With GGA-PBEsol, we obtain for Sc3Y2AlN6 (C2) (remark: doubtful) an electron effective mass of 0.30 mₑ.
Calculations on neutral S$_{\mathrm{Se}}$ in a sheet of S3 Se1 Sn2 (36 atoms per supercell) with GGA-PBEsol yield an EA of 5.35 eV.
Calculations on Ba1 Bi1 La1(010) surface (No. 44) (5.2 Å slab) with GGA-PBE yield a ⟨d$_{NN}$⟩ of 3.408 Å, an extent of the slab's atomic coordinates along the surface normal of 4.962 Å and a min. internuclear distance of 3.291 Å.
With GGA-PBEsol, we obtain for Be4 Mg2 N1 P3(010) surface (No. 8) (3.5 Å slab) a VBM depth below vacuum of 5.37 eV.
Calculations on the (100) surface of TiWO5 (Pmn21) (5.7 Å film) with HSE03 yield a calculated band-gap energy of 2.89 eV.
With PBE+D3(BJ), we obtain for a neutral Ti vacancy in HfTiSe4 (P-3m1) (24-atom cell, from the pure elements) a ΔE$_{f}$ of 5.78 eV.
Calculations on the (001) surface of rock-salt HfC (Fm-3m) (11.6 Å film) with WC+SOC yield an E$_{vac}$ − E$_{F}$ of 4.20 eV. When HfC (Fm-3m) is measured, the work function is 3.47 eV (298 K).
With HSE06@PBE, we obtain for Br4 Cd3 Cl2 (No. 2) a calculated lowest direct band-gap energy E$_{dir}$ of 4.225 eV.
With GGA-PBE, we obtain for the (0001) surface of Re3Ni (P63/mmc) (4.4 Å film) an E$_{vac}$ − E$_{F}$ of 5.12 eV.
Calculations on neutral V$_{\mathrm{Te}}$ in Nb1 S2 Ta1 Te2 (No. 187) (supercell size: 24 atoms, reference: pure elements) with PBE+D3(BJ) yield a ΔE$_{f}$ of 1.94 eV.
Calculations on a sheet of MoSeTe (P63mc) (1 layer) with LDA (remark: doubtful) yield an EA of 4.39 eV.
Calculations on Al1 In1 Sb2(11$\bar{2}$0) surface (No. 160) (4.5 Å slab) with GGA-PBE (remark: doubtful: it includes the strain energy of another functional's geometry) yield a specific surface energy of 0.34 J m⁻².
With GGA-PBEsol, we obtain for neutral Cl$_{\mathrm{N}}$ in B1 Cl1 Cu4 N2 (No. 123) (32 atoms per supercell) a largest atomic shift in the host crystal of 0.565 Å.
Calculations on Ge1 P6 Pb3 Sn2 (No. 157) with LDA yield an electron effective mass of 0.31 mₑ.
Calculations on the (010) surface of Ge3SSeTe (Cm) (10.0 Å film) with HSEsol yield a VBM depth below vacuum of 5.35 eV.
Calculations on neutral V$_{\mathrm{Te}}$ (4-fold site) in Te4 Ti1 Zn1 (No. 10) (24 atoms per supercell) with GGA-PBEsol yield an avg. 1NN radial relaxation around the defect (+ outward, − inward) of 0.279 Å and a largest atomic shift in the host crystal of 0.658 Å.
Calculations on As2 Ga3 N1(11$\bar{2}$0) surface (No. 156) (5.6 Å slab) with GGA-PBEsol yield a VBM depth below vacuum of 5.08 eV.
With r²SCAN, we obtain for a neutral Ni vacancy in B20 NiSi (P213) (32-atom cell, Si-rich) a ΔE$_{f}$ of 0.30 eV.
Calculations on Al2 Ni1 Pt1(110) surface (No. 47) (6.4 Å slab) with GGA-PBEsol (remark: doubtful: it includes the strain energy of another functional's geometry) yield a specific surface energy of 1.69 J m⁻².
With vdW-DF, we obtain for B2 TiCo(110) surface (No. 221) (6.3 Å slab) (remark: doubtful: it includes the strain energy of another functional's geometry) a specific surface energy of 1.86 J m⁻².
Calculations on neutral V$_{\mathrm{O}}$ (site 1 of 2) in Bi1 Na2 Nb1 O6 (No. 146) (30 atoms per supercell) with GGA-PBEsol (remark: doubtful) yield a calculated largest spacing between adjacent energy levels near the Fermi level of 1.182 eV.
Calculations on hcp lanthanum metal(0001) surface (No. 194) (18.2 Å slab) with GGA-PBE yield an E$_{vac}$ − E$_{F}$ of 3.17 eV. In the lab, La (α, hexagonal, P63/mmc) shows a work function of 3.5 eV.
With PW91, we obtain for As3 Mg2 Sn2 (No. 160) an electronic DOS in a window of about ±0.4 eV centered on the Fermi energy of 0.367 states/eV per atom.
With HSE06@PBE, we obtain for a neutral O vacancy (next to 1 Cd and 3 Zn) in CdZn2O3 (P63mc) (36-atom cell) a calculated largest spacing between adjacent energy levels near the Fermi level of 1.234 eV and a calculated HOMO-LUMO gap of 1.234 eV.
Calculations on C3 Ge2 Sn1(010) surface (No. 44) (5.0 Å film with H-terminated surfaces) with GGA-PBEsol yield an EA of 1.92 eV.
Calculations on wurtzite cadmium(II) telluride(11$\bar{2}$0) surface (No. 186) (11.6 Å slab) with PBE+D3(BJ) yield a calculated band-gap energy of 1.40 eV. When CdTe (wurtzite, P63mc) is measured, the band gap is 1.53 eV (nanostructure, micro-photoluminescence).
With GGA-PBEsol, we obtain for NiAs-type nickel monotelluride (No. 194) a unit-cell parameter a of 3.993 Å, a unit cell dimension c of 5.183 Å, a volumetric mass density of 8.644 g/cc, a ⟨d$_{NN}$⟩ of 2.618 Å and a min. internuclear distance of 2.592 Å. As measured, NiTe (P63/mmc) has a = 3.96, c = 5.37 Å (NiAs type (B8)) and a density of 8.37 g/cm³ (NiAs type, X-ray density, X-ray powder diffraction).
Calculations on Co1 Mn1 Ni6 (No. 123) with LDA (VWN) yield an electronic DOS in a window of about ±0.4 eV centered on the Fermi energy of 1.292 states/eV per atom, a spin polarisation near the Fermi level of -36.89 % and a largest local magnetic moment (spin contribution) of 3.026 μ_B.
Calculations on Bi1 Sb1 Se1 Te2 (No. 160) with RPBE+D3 (remark: doubtful: the gap is so narrow that the bands may be inverted) yield an electron effective mass of 0.08 mₑ.
With SevenNet-l3i5 (machine-learned potential), we obtain for Hg$_{\mathrm{In}}$ in Al1 As1 In1 P1 (No. 160) (on 1 of 7 sublattice sites) an energy of substitution of 0.89 eV.
With HSE06, we obtain for neutral V$_{\mathrm{Ge}}$ (site 1 of 2) in Ge2 N4 Si1 (No. 11) (28 atoms per supercell) (remark: doubtful) a net spin magnetisation per cell of 4 μ_B.
With GGA-PBEsol, we obtain for Hg1 Mn1 Se1 Te1(11$\bar{2}$0) surface (No. 156) (6.6 Å slab) (remark: not the ground state) a total magnetic moment per atom of 1.25 μB per atom.